According to SevenNet-0 (machine-learned potential), YNi2B2C in I4/mmm (at 10 GPa) has a volume per atom of 10.4 Å³/atom.
At the PET-OMat-S (machine-learned potential) level, orthorhombic CN2V2W in Amm2 (+1.5% biaxial strain in the (001) plane) shows a volume per atom of 9.6 Å³/atom.
At the SCAN level, orthorhombic barium stannate (BaSnO3) in Imma shows a volume per atom of 14.1 Å³/atom. In experiments on BaSnO3 (Pm-3m), the volume is 13.87 Å³/atom (diffraction).
At the GGA-PBEsol level, orthorhombic tin antimonide (SnSb) in Pmna (-2% biaxial strain in the (001) plane) shows a volume per atom of 27.1 Å³/atom. Measurements on unstrained SnSb (Fm-3m) find a volume of 28.79 Å³/atom (diffraction).
At the GGA-PBE level, orthorhombic AlN7Sc4Y2 in Imm2 (+2% uniaxial strain along [100]) shows a volume per atom of 12.3 Å³/atom.
At the CHGNet 0.3.0 (machine-learned potential) level, cubic barium zirconate in Pm-3m (+0.8% biaxial strain in the (110) plane) shows a volume per atom of 15.5 Å³/atom. Measurements on unstrained BaZrO3 (Pm-3m) find a volume of 14.73 Å³/atom (diffraction).
At the rSCAN level, Pb3CdSe4 in C2/m (+3% biaxial strain in the (100) plane) shows a volume per atom of 28.4 Å³/atom.
At the r²SCAN level, tetragonal LaNaO6Zr2 in I-42m shows a volume per atom of 13.6 Å³/atom.
According to MACE-MPA-0 (machine-learned potential), tetragonal Al2NiRu in P4/mmm has a volume per atom of 12.9 Å³/atom.
At the GGA-PBEsol level, orthorhombic CoGe2Pd in Pmn2_1 (-1.5% uniaxial strain along [100]) shows a volume per atom of 14.2 Å³/atom.
At the GGA-PBEsol level, triclinic GeLaO7SiY in P1 shows a volume per atom of 14.1 Å³/atom.
At the MACE-MPA-0 (machine-learned potential) level, Pb5C3Ge2 in P3m1 (at 4.5 GPa) shows a volume per atom of 21.8 Å³/atom.
According to SevenNet-l3i5 (machine-learned potential), LiAuS2 in P-1 (P-1 order with 64% unlike pairs) has a volume per atom of 21.6 Å³/atom.
At the CHGNet 0.3.0 (machine-learned potential) level, orthorhombic VW in Cmmm shows a volume per atom of 14.9 Å³/atom.
According to PBE+D3(BJ), monoclinic ordered ZrSe1.5Te0.5 in Cm (+0.5% biaxial strain in the (100) plane) has a volume per atom of 25.7 Å³/atom.
At the r²SCAN level, hexagonal AlTaW in P-6m2 shows a volume per atom of 16.8 Å³/atom.
According to r²SCAN, orthorhombic ordered Hf0.75Ti0.25N in Pmm2 (-0.75% uniaxial strain along [001]) has a volume per atom of 11.0 Å³/atom.
At the MACE-MPA-0 (machine-learned potential) level, Ba2CaSn3O9 in P4/mmm shows a volume per atom of 14.2 Å³/atom.
According to PET-MAD-S 1.6 (machine-learned potential), 21R-silicon carbide has a volume per atom of 10.3 Å³/atom. In experiments on SiC (P3m1), the volume is 10.34 Å³/atom (diffraction).
According to PET-OMAD-S (machine-learned potential), alpha-MoSi2 in I4/mmm (+0.8% uniaxial strain along [110]) has a volume per atom of 13.3 Å³/atom. Experimentally, unstrained MoSi2 (I4/mmm) has a volume of 13.42 Å³/atom (diffraction).
At the GGA-PBE level, monoclinic AuInSn3 in Cc (-0.5% uniaxial strain along [001]) shows a volume per atom of 26.1 Å³/atom.
At the LDA level, rock-salt tin selenide (-1.2% biaxial strain in the (110) plane) shows a volume per atom of 25.1 Å³/atom. Experimentally, unstrained SnSe (Fm-3m) has a volume of 27.27 Å³/atom (diffraction).
At the MACE-MPA-0 (machine-learned potential) level, tetragonal Co3Fe2Pt3 in P4mm (+1.6% biaxial strain in the (001) plane) shows a volume per atom of 13.4 Å³/atom.
According to rev-vdW-DF2, SnMoS2Te2 in P3m1 has a volume per atom of 23.4 Å³/atom.